Experiment gives V3Si (Pm-3n) a volume of 13.15 Å³/atom (diffraction). DFT (r2SCAN) predicts that V3Si (trivanadium silicide) (P4_2/n, No. 86) has a volume of 13.3 Å³/atom.
DFT (r2SCAN) gives Ni4GeAs3 (P6_3/mmc, No. 194) a volume of 14.0 Å³/atom.
DFT (r2SCAN) predicts that W2AlB2 (P42/nmc) has a volume of 11.1 Å³/atom.
r2SCAN+rVV10 gives Cs4PtSn9 (P2/c, No. 13) a volume of 44.3 Å³/atom.
r2SCAN+U gives Ba4CaLaFe6O16 (Pmmm, No. 47) a volume of 13.1 Å³/atom.
r2SCAN+rVV10 predicts that GeSe2 (Fd-3m) has a volume of 22.6 Å³/atom.
r2SCAN+rVV10 gives LiSi2As3 (Cc, No. 9) a volume of 21.1 Å³/atom.
DFT (r2SCAN) predicts that YCuSb (R3m, No. 160) has a volume of 22.1 Å³/atom.